1. GaS (gallium(II) sulfide), 2D sheet: HSE06@PBE calculated direct band gap 3.865 eV
2. tetragonal ordered Cd0.5Hg0.5Se (P-4m2), -4.5% equibiaxial strain in (001), other strain components zero: PET-OMat-S (machine-learned potential) strain-induced change in total energy 39.20 meV/atom, half-trace of the in-plane stress tensor (compression negative) -5.107 GPa
3. trigonal tellurium, -2% equibiaxial strain in (0001): GGA-PBEsol (remark: without LO-TO splitting) highest-frequency Γ mode without LO–TO splitting 124 cm⁻¹; vs expt.: unstrained Te (P3221): highest zone-centre phonon = 142 cm⁻¹ (Raman)
4. tetragonal NbRuSr2O6 (P4/mmm), +1% [110] uniaxial strain: GGA-PBE mean atomic volume 13.0 Å³ per atom
5. orthorhombic W3Ta (Ama2): GGA-PBE mean atomic volume 16.8 Å³ per atom
6. Sr2BiTaO6 (P4/mmm): GGA-PBEsol (remark: doubtful: it includes the strain energy of another functional's geometry) ΔH_f -2.45 eV/atom
7. monoclinic Nb3Hf3C2N4 (Cm): optB88-vdW average DOS within approximately ±0.4 eV of the Fermi level 0.345 states/eV per atom, total energy with respect to the C2/m configuration with 50% unlike-atom pairs -4.605 meV/atom
8. Mg3GaC (Pm-3m): GGA-PBEsol (remark: without LO-TO splitting) highest-frequency Γ mode without LO–TO splitting 566 cm⁻¹
9. ZnCd2Cl6, 2D sheet: DFT-LDA cell length a 6.325 angstrom, mean nearest-neighbour distance 2.463 angstrom, out-of-plane distance between the outermost atoms 2.797 angstrom, shortest center-to-vertex distance in the Cl coordination polyhedron 2.428 angstrom, distance from chlorine to the furthest atom in its first coordination sphere 2.584 angstrom
10. GeSi3O8 (Cmmm), -0.8% biaxial strain in the (001) plane: rev-vdW-DF2 directional harmonic mean hole mass ⟨1/m_h*⟩⁻¹ 1.289 m₀
11. KCo2Se2 (I4/mmm), at 1.5 GPa: GGA-PBE average DOS within approximately ±0.2 eV of the Fermi level 0.781 states/eV per atom, electron spin polarization in an energy window around E_F 33.82 %, maximum spin magnetic moment on a single atom 0.888 μB; vs expt.: KCo2Se2 (I4/mmm): ordered moment = 0.6 μB (for Co, give or take 0.1, at 3.5 K, by neutron diffraction, on a powder)
12. InSc2BN4 (Cm): SevenNet-0 (machine-learned potential) ΔH_f -0.87 eV/atom
13. L10 iron platinum (P4/mmm): GGA-PBE calculated band gap 0.00 eV
14. rhombohedral Si2VMo2N5 (R3m), -0.75% [0001] uniaxial strain: GGA-PBEsol average DOS within approximately ±0.2 eV of the Fermi level 0.454 states/eV per atom, strain-induced change in total energy 0.908 meV/atom, uniaxial stress (tension positive) -4.378 GPa
15. ordered ReS1.5Se0.5, 2D sheet: MS2 (remark: doubtful) work function 4.39 eV
16. orthorhombic BiAgO2 (Pmc2_1), -2% equibiaxial strain in (001): PBE+D3 mean atomic volume 16.1 Å³ per atom
17. LaAs2 (Cmce): GGA-PBEsol ΔH_f -1.02 eV/atom
18. CdZn7O8 (Amm2), on the lattice of MgZn7O8: r²SCAN directional harmonic mean hole mass ⟨1/m_h*⟩⁻¹ 0.470 m₀
19. hexagonal Fe3V7B8 (P6/mmm): GGA-PBE mean atomic volume 9.2 Å³ per atom
20. tetragonal ordered ZnS0.5Se0.5 (P-4m2): Stillinger-Weber (force field) (remark: without LO-TO splitting) highest-frequency Γ mode without LO–TO splitting 441 cm⁻¹
21. Sr2CaF6 (Immm), at 5 GPa: GGA-PBEsol ε(0) 6.8
22. trigonal VNb3Se4Te4 (P3m1), +2% equibiaxial strain in (10-10): PBE+D3(BJ) average DOS within approximately ±0.4 eV of the Fermi level 0.719 states/eV per atom, electron spin polarization in an energy window around E_F -3.36 %, maximum spin magnetic moment on a single atom 0.804 μB, strain-induced change in total energy 4.711 meV/atom, half-trace of the in-plane stress tensor (compression negative) 1.718 GPa
23. RbLiMnO2 (C2/m): PBE+U calculated E_g sampled on the k-grid (possibly larger than the full-zone gap, set to 0 when less than 0.1 eV) 2.02 eV
24. orthorhombic ZrHfMgSrO6 (Pmm2), external pressure of 8 GPa: PET-MAD-S 1.6 (machine-learned potential) mean atomic volume 13.5 Å³ per atom
25. tetragonal SnHfSr2O6 (P4/mmm), starting from the P4/mmm structure: GGA-PBEsol calculated direct band gap 3.058 eV
26. monoclinic VNb2ScB4 (Pm): GGA-PBE cell length a 3.312 angstrom, unit-cell parameter b 6.217 angstrom, unit-cell edge length c 4.658 angstrom, mass density 6.018 g/cm3, mean nearest-neighbour distance 2.100 angstrom
27. rhombohedral ordered Mg0.5Zn0.5Sn0.5Si0.5O3 (R3): rigid-ion Morse (force field) Voigt–Reuss–Hill shear modulus 74.37 GPa, Young's modulus (Voigt–Reuss–Hill average) 194.2 GPa, elastic stiffness constant C11 330.2 GPa, elastic stiffness constant C12 143.4 GPa, elastic stiffness constant C13 78.50 GPa, elastic stiffness constant C33 265.2 GPa
28. rutile germania: HSE calculated direct band gap 3.112 eV; vs expt.: band gap = 4.68 eV (rutile, 10 K, optical absorption)
29. L12 Zn3Ti (Pm-3m): MACE-MPA-0 (machine-learned potential) Voigt–Reuss–Hill shear modulus 62.51 GPa, Young's modulus (Voigt–Reuss–Hill average) 159.3 GPa, elastic stiffness constant C11 167.4 GPa, elastic stiffness constant C12 92.53 GPa, elastic stiffness constant C44 88.12 GPa, Poisson's ratio (Hill) 0.274
30. double perovskite CoFeSr2O6 (Fm-3m): DFT-LDA average DOS within approximately ±0.2 eV of the Fermi level 0.420 states/eV per atom, electron spin polarization in an energy window around E_F -62.56 %, maximum spin magnetic moment on a single atom 2.556 μB
31. hexagonal Ga3PAs2 (P6_3mc): GFN1-xTB (tight binding) mean atomic volume 23.5 Å³ per atom
32. tetragonal RuFeCr2N (P4/mmm), +2% equibiaxial strain in (110): GGA-PBEsol mean atomic volume 10.7 Å³ per atom